First-principles data

r2SCAN run on IrTe2 in P2/m finished: ratio of the two largest principal plasma energies (smaller/larger) = 0.58, solar absorptance αs (flat surface) = 50 %, localized surface plasmon resonance quality factor −ε1/ε2 at 1550 nm = 0.00, optical reflectivity at a wavelength of 1550 nm = 55 %, absolute reflectance anisotropy between polarizations at 1550 nm = 27 points
Boltzmann equation in r²SCAN+rVV10 run on Ba4In2Te2Se5 in P4/mbm finished: fraction of the phonon thermal conductivity carried by interband tunneling at 300 K (r2SCAN BTE) = 12.00 %, ratio of maximum to minimum directional lattice thermal conductivity at 300 K from the Boltzmann transport equation with the r2SCAN functional = 1.02, r2SCAN BTE phonon thermal conductivity κph in the direction of poorest heat conduction at 300 K = 1.00 W/m·K, average relative linewidth ⟨Γ/ω⟩ at 300 K from the r2SCAN phonon Boltzmann equation = 1.80 %, BTE-calculated mean phonon thermal conductivity κph at 300 K using the r²SCAN functional = 1.01 W/m·K
r²SCAN with the gap of HSE06, with independent particles run on wurtzite BeTe in P63mc, No. 186 finished: largest principal refractive index in the long-wavelength limit = 2.64, Wemple–DiDomenico oscillator energy = 6.2 eV
r²SCAN+rVV10 run on Ni2Ir2Cu in C2/m, No. 12 (remark: the magnetic order is undecided) finished: net magnetic moment μ = 0.34 μB per atom
r²SCAN+U run on corundum-type Co2O3 finished: average volume per atom = 8.5 Å^3/atom
PBEsol run on ZnPt2O5 in Pmn21, No. 31 finished: incompressibility = 208 GPa
r²SCAN+rVV10 run on InMoS2 in R-3m, No. 166 finished: shear modulus = 25 GPa, Young's modulus of elasticity = 64 GPa
HSE06 run on Ba3Ir2O9 in P-6m2 finished: calculated direct band gap = 2.16 eV, calculated density = 7.43 g/cm^3, energy above the convex hull of competing phases = 15 meV/atom
PBEsol run on SiO2 in Ia-3d, No. 230 (remark: without LO-TO splitting) finished: highest optical phonon frequency at Γ = 1188 1/cm; vs experimental value: SiO2 (rutile (stishovite), P42/mnm): highest zone-centre phonon = 967 cm⁻¹ (Raman scattering)
r2SCAN run on V5Si3B in P63/mcm finished: average volume per atom = 11.9 Å^3/atom
r2SCAN run on YZr4N6 (154) surface in Cmcm, No. 63 finished: vacuum work function = 2.68 eV
r²SCAN+U run on Cu3Pa7O19 in P63/m finished: shear modulus = 45.7 GPa, Young's modulus of elasticity = 124 GPa
r2SCAN run on Hf3O in R-3c, No. 167 finished: average volume per atom = 17.1 Å^3/atom
derived from AMSET without the carriers' screening of phonons (r²SCAN's bands fitted to HSE06's, with spin-orbit coupling), and from the phonons' Boltzmann equation (r²SCAN+rVV10) run on ordered Hg0.25Cd0.75Se2 in R-3, No. 148, temperature: 600, bands: hse06, carriers: electrons, doping: 19 finished: ZT_max (n-type, T = 600 K, κph scaled from 300 K) = 0.88
r²SCAN+rVV10 run on NbRhGe in Pnma finished: formation energy per atom = -0.69 eV/atom
r2SCAN run on ScSbO3 in Pnma, No. 62 finished: calculated band gap Eg = 2.53 eV
AMSET without the carriers' screening of phonons (r²SCAN's bands fitted to HSE06's, with spin-orbit coupling) run on Cd2Sn3O8 in C2/m, temperature: 900, bands: hse06, carriers: electrons, doping: 19 finished: electron mobility at 900 K (AMSET) = 19 cm²/(V s), second-best-axis μn at 900 K computed with AMSET = 19 cm²/(V s), ratio of POP to total scattering rate for electrons in the pristine crystal at T = 900 K = 98 %, intrinsic electron–polar-phonon scattering rate at 900 K = 332.1 per ps, electron mobility at n = 10¹⁹ cm⁻³ and 900 K (AMSET) = 17 cm²/(V s), electrical conductivity at an electron concentration of 10¹⁹ cm⁻³ and 900 K (AMSET) = 27 S/cm
r2SCAN run on rock-salt TiC finished: calculated density = 4.91 g/cm^3, energy above the convex hull of competing phases = -48 meV/atom, energy of cohesion = 7.13 eV/atom, electronic DOS g(EF) = 0.12 per eV per atom; vs experimental value: density = 4.93 g/cm³ (face-centred cubic, 298 K), cohesive energy = 328 kcal/mol, or 7.11 eV per atom
HSE06 run on (HXe)(CN) in R3m, No. 160 finished: calculated direct band gap = 5.02 eV, calculated E_gap with SO coupling = 4.95 eV
r2SCAN run on Mg3Sc4O8 in R-3m, No. 166 finished: incompressibility = 148 GPa
r²SCAN+rVV10 run on Pb(IO3)2 in P21, No. 4 finished: incompressibility = 36 GPa
r2SCAN run on Re2IrAl3Ge2 in P4mm, No. 99 finished: shear modulus = 112 GPa, Young's modulus of elasticity = 284 GPa
r2SCAN run on TaIr in Pmma, No. 51 finished: formation energy per atom = -0.64 eV/atom
anisotropic Eliashberg theory in r²SCAN run on Zr2Nb7Pb in R-3m, No. 166 finished: Tc within anisotropic Migdal-Eliashberg theory at the r2SCAN level = 9.2 K